First-principles data

| crystal | space group | system | theory | calculated E_gap [eV] | measured |
|---|---|---|---|---|---|
| TaNO | C2/m | - | SCAN+rVV10 | 2.57 | optical gap = 2.15 eV (roughly, at an unstated temperature) |
| Cu2O | Pn-3m | +3% biaxial strain in the (111) plane | HSE06 hybrid DFT | 1.95 | unstrained Cu2O (cuprite, Pn-3m): band gap = 2.17 eV |